DFT results

At the HSE06 level, cubic Ca6ZrO8 (space group Fm-3m) shows a theoretical band-gap energy of 5.76 eV.
At the HSE06 level, FeSbO4 (space group I41md) shows a theoretical band-gap energy of 2.86 eV.
At the HSE06 level, Li2BiS3 (space group P-1) shows a theoretical band-gap energy of 2.02 eV.
According to HSE06, Cd2ZnS3 (space group Imm2) has a theoretical band-gap energy of 2.37 eV.
At the r2SCAN level, Sr2Pd4Zn5 (space group Fmmm) shows a theoretical band-gap energy of 0.00 eV.
At the HSE06 level, orthorhombic ordered HgSe0.75S0.25 (space group Pmn21) shows a theoretical band-gap energy of 0.00 eV.
According to HSE06, juangodoyite Na2Cu(CO3)2 has a theoretical band-gap energy of 3.74 eV.
At the HSE06 level, orthorhombic SrAg2GeS4 (space group Ama2) shows a theoretical band-gap energy of 2.04 eV. In the lab, SrAg2GeS4 (tetragonal Ag2BaGeS4 type, I-42m) shows a band gap of 1.73 eV (powder, diffuse reflectance).